Simulation summary

Task: estimate the DFT (PBE) result for tetragonal CaCoNiAs2 (I-4m2) (biaxial ε_∥ = +2%, (110) plane).
Answer: net magnetization 0.19 μB/atom

Task: estimate the PBE+U result for monoclinic MnGaTe2I (P2/m).
Answer: net magnetization 0.00 μB/atom

Task: estimate the DFT (PBEsol) result for cubic TiNbCo4 (F-43m) (biaxial ε_∥ = +3.6%, (111) plane).
Answer: net magnetization 0.30 μB/atom

Q: What does HSE06 hybrid DFT give for FeIn2S4 (Fd-3m) (+3.6% uniaxial strain along [001])?
A: The net magnetization is 0.57 μB/atom.

Q: What does DFT (PBE) give for spinel CdCr2Se4 (-1% uniaxial deformation along [111])?
A: The net magnetization is 0.86 μB/atom.
As measured, unstrained CdCr2Se4 (spinel, Fd-3m) has a saturation moment per atom of 0.86 μB (4.2 K).

Task: estimate the WC result for L21 Ni2MnSn.
Answer: net magnetization 0.98 μB/atom
As measured, it has a saturation moment per atom of 1.012 μB (saturation magnetisation).

Q: What does DFT (PBE) give for monoclinic MnPtGeSi (P2_1)?
A: The net magnetization is 0.33 μB/atom.

Q: What does DFT-LDA give for trigonal VSnS2Se2 (P3m1)?
A: The net magnetization is 0.17 μB/atom.

Q: What does DFT (PBE) give for rhombohedral FeNi (R-3m)?
A: The net magnetization is 1.56 μB/atom.
In the lab, FeNi (alloy, Fm-3m) shows a saturation moment per atom of 1.64 μB (magnetic induction).

Task: estimate the PBE+U result for Gd2Fe21B6 (Fm-3m).
Answer: net magnetization 0.99 μB/atom

Q: What does DFT (PBEsol) give for tetragonal Cu2SiO4 (I4_1/amd)?
A: The net magnetization is 0.26 μB/atom.

Task: estimate the r2SCAN meta-GGA result for Ni (initial structure: fcc).
Answer: net magnetization 0.70 μB/atom
As measured, it has a saturation moment per atom of 0.6 μB (fcc).

Q: What does r2SCAN meta-GGA give for hexagonal CoCu (P-6m2) (+1.6% uniaxial deformation along [11-20])?
A: The net magnetization is 0.87 μB/atom.

Q: What does DFT (PBEsol) give for monoclinic Ti4CrMoN6 (C2/m) (+2.4% uniaxial deformation along [100])?
A: The net magnetization is 0.19 μB/atom.

Task: estimate the PBE+U result for Gd2Y6Rh5C12 (C2/m).
Answer: net magnetization 0.00 μB/atom

Task: estimate the DFT (PBEsol) result for cubic Fe4AlGaO8 (F-43m).
Answer: net magnetization 1.29 μB/atom